We ran GGA-PBEsol on AlIn2N2P [Imm2] and found that its formation energy per atom is -0.3 eV/atom.
When RbMnS2 [I-4m2] is calculated with DFT-LDA (remark: not the ground state; doubtful), the lowest ω_opt(Γ) (< 0 if imaginary) is 95.13 1/cm.
When InBPSb [Pmmm] is calculated with WC, the calculated bandgap is 0.0 eV.
We ran PBEsol+DMFT on Fe2Pt [P-3m1] and found that its max. long-lived d moment (PM state) is 2.551 Bohr magnetons and its largest equal-time local magnetic moment of any d shell is 2.764 Bohr magnetons.
When Ta3Ti2W3 [Immm] is calculated with r2SCAN+SOC, the density of states within about 0.2 eV of the Fermi energy is 0.985 states/eV per atom.
We ran HSE on Pd6Mn5Fe [C2/m] (remark: not the ground state) and found that its density of states within about 0.4 eV of the Fermi energy is 0.293 states/eV per atom, its degree of spin polarisation around EF is -22.90 % and its largest atomic spin magnetic moment is 4.441 Bohr magnetons.
We ran GGA-PBEsol on Sc6As4TeS [C2/m] (+2% uniaxial strain along [001]) and found that its mean atomic volume is 20 Å³ per atom.
We ran GGA-PBEsol on Mn2CoIn [F-43m] (+2.4% biaxial strain in the (001) plane) (remark: doubtful) and found that its mean atomic volume is 14 Å³ per atom.
We ran r2SCAN+rVV10 on FeMoO4Cl [P4/nmm] and found that its mean atomic volume is 17 Å³ per atom. In experiments on it, the volume is 16.24 Å³/atom (diffraction).
We ran HSE06+D3 on Hf2TeSH2Br2 [Pm] and found that its cell length a is 6.140 angstrom, its b-axis length is 3.565 angstrom, its c-axis lattice parameter is 7.431 angstrom, its D_calc is 7.194 g cm⁻³, its avg. NN distance rNN is 2.372 angstrom and its cell angle beta (conventional cell) is 105.7 deg.
We ran mBEEF on Hf6PdGa2 [P-62m] and found that its formation energy per atom is -0.5 eV/atom.
When MnAu8Cu2 [C2/m] (+0.75% biaxial strain in the (100) plane) is calculated with PET-OMat-S (machine-learned potential), the E_strain is 0.457 meV/atom and the avg. in-plane stress (+ = tension) is 0.587 GPa.